1. C9H9NO2 (space group P-1), +1.2% (001) biaxial strain: r2SCAN+D3(BJ) E(ε) − E(0) 0.179 meV per atom, mean in-plane normal stress in the tension-positive convention 0.298 GPa
2. C6H9BrN2S2 (space group C2/c): rVV10 calculated band-gap energy 2.17 eV
3. TaHg5 (space group P4/mmm): DFT (PBEsol) density 15.47 g/cm^3, mean nearest-neighbour (NN) spacing 2.976 Å, cell parameter a 2.978 Å, unit-cell edge length c 14.33 Å, average Hg-site bond length (12 nearest neighbors) 3.146 Å
4. zinc blende CdS (space group F-43m), shear strain of +1.5% between the [110] and [001] directions: hybrid DFT (HSE06) me* 0.17 m0 [measured: unstrained CdS (phase not stated): electron mass 0.2 m_e (isotropic)]
5. A15 Nb3Si (space group Pm-3n), +2.4% (111) biaxial strain: HSE12 electronic density of states near the Fermi level (within about 0.2 eV) 0.819 states/eV per atom
6. Mg4Sn3GeAs8 (space group P1), +2% strain along the [001] axis, no transverse cell relaxation: DFT (LDA) me* 0.05 m0
7. CoNiV4Se8 (space group P-1): DFT (r2SCAN) electronic density of states near the Fermi level (within about 0.4 eV) 0.701 states/eV per atom
8. KSrSb (space group P4/nmm): PET-OMAD-S+D3(BJ) (machine-learned potential) elastic stiffness coefficient c44 4.95 GPa, Voigt-Reuss-Hill Poisson ratio ν_VRH 0.294, longitudinal wave speed cL in a polycrystal 2.899 km/s, transverse acoustic velocity vT in polycrystalline form 1.565 km/s, θD^el 152.4 K
9. Pt2RhAl3 (space group P4/mmm): BEEF-vdW lowest optical phonon frequency at Γ (imaginary shown as negative) 48.13 cm⁻¹
10. Pt2Co3Ni2Al7 (space group P2/m), +3% shear strain between [010] and [100]: vdW-DF2 (remark: doubtful) E(ε) − E(0) 3.235 meV per atom, stress in shear 2.607 GPa
11. Mg2ZnAl (space group Pm): DFT (r2SCAN) cell parameter a 3.175 Å, unit cell dimension b 4.361 Å, unit-cell edge length c 5.565 Å, density 3.162 g/cm^3, mean nearest-neighbour (NN) spacing 2.728 Å
12. SrHfPb2O6 (space group F-43m): TASK me* 0.38 m0
13. CaMnO2 (space group P4/mmm): PBEsol+DMFT (remark: not the ground state) largest screened d-shell local moment in the paramagnetic phase 4.457 μB, largest instantaneous d-shell magnetic moment 4.523 μB
14. In5PAs4 (space group I4/mmm): hybrid DFT (HSE06) (remark: doubtful: it includes the strain energy of another functional's geometry) heat of formation -0.07 eV per atom
15. CrAu6In (space group P4/mmm), spins alternating (110) planes: DFT (PBEsol) electronic density of states near the Fermi level (within about 0.4 eV) 0.410 states/eV per atom, maximum site-projected spin moment 3.628 μB, energy difference ΔE relative to the ferromagnetically initialised solution -0.26 meV per Cr atom
16. BaNbSbO6 (space group P312): WC me* 0.66 m0
17. AlB4N5 (space group I-4m2): TASK (remark: doubtful) hole effective mass mh* harmonically averaged over directions 0.947 m0
18. Sn3S (space group Pmm2), +3% (001) biaxial strain: vdW-DF-cx E(ε) − E(0) 14.05 meV per atom, mean in-plane normal stress in the tension-positive convention 2.593 GPa
19. ReMn2Ga (space group Fm-3m): r2SCAN+rVV10 (remark: doubtful: the average over energy may be far from the value at the Fermi level itself, and can even change the other way) electronic density of states near the Fermi level (within about 0.2 eV) 0.515 states/eV per atom
20. BaRuGeO6 (space group P312): DFT (PBEsol) calculated band-gap energy 0.00 eV
21. Ag5Pd3Al (space group Imm2), +1.2% (010) biaxial strain: DFT (r2SCAN) distance from aluminum to the furthest atom in its first coordination sphere 2.919 Å, lattice strain perpendicular to the (010) planes -1.344 %
22. NbW2S5Te (space group Cm): GFN1-xTB (tight binding) electronic density of states near the Fermi level (within about 0.2 eV) 0.732 states/eV per atom
23. AgGaS2 (space group R-3m), shear strain of +1.5% between the [11-20] and [1-100] directions: TASK calculated smallest direct gap 2.481 eV [measured: unstrained AgGaS2 (I-42d): band gap 2.7 eV]
24. Al2TiO5 (space group Pnnm), at 20 gigapascals: DFT (r2SCAN) cell parameter a 7.506 Å, unit cell dimension b 7.904 Å, unit-cell edge length c 5.661 Å, density 3.596 g/cm^3, mean nearest-neighbour (NN) spacing 1.779 Å, shortest Ti–neighbor distance in the first coordination shell 1.753 Å [measured: Al2TiO5 (Cmcm) at ambient pressure: density 3.7 g/cm³]
25. Ba4Ni (space group Pm-3m): hybrid DFT (HSE06) Voigt-Reuss-Hill Poisson ratio ν_VRH 0.237, longitudinal wave speed cL in a polycrystal 2.492 km/s, transverse acoustic velocity vT in polycrystalline form 1.463 km/s, θD^el 129.4 K
26. CrTe2 (space group Pnnm), +1% biaxial strain parallel to (001), zero out-of-plane strain: DFT (r2SCAN) (remark: not the ground state) net magnetic moment μ 0.00 Bohr magnetons per atom [measured: unstrained CrTe2 (P-3m1): saturation moment per atom 0.5667 μB]
27. NbCuNi (space group Pma2): PBEsol+DMFT largest screened d-shell local moment in the paramagnetic phase 0.369 μB, largest instantaneous d-shell magnetic moment 1.813 μB, QP mass enhancement 1.304
28. Hf3Rh2PdAl3 (space group P-62m): SevenNet-0 (machine-learned potential) (remark: doubtful: it relaxed to a cell whose proportions differ from the given one's by over 8%) heat of formation -0.88 eV per atom
29. C7H4I2Se (space group P2_1/m): rVV10 (remark: doubtful) hole effective mass mh* harmonically averaged over directions 1.286 m0
30. C6H4F8N2O6 (space group P-1), -1.5% [100] uniaxial strain: HSE06+BSE binding energy of the lowest zero-momentum exciton 5.311 eV, energy of the first bright exciton 3.857 eV
31. Fe5B2Si (space group I4/mcm), +2.4% uniaxial strain along [100]: DFT (r2SCAN) net magnetic moment μ 1.42 Bohr magnetons per atom [measured: unstrained Fe5B2Si (tetragonal Cr5B3 type, I4/mcm): saturation moment per atom 1.133 μB (ceramic, 5 K, SQUID magnetometry)]
32. SrTi3O7 (space group P2_1/m): r2SCANh calculated band-gap energy 3.71 eV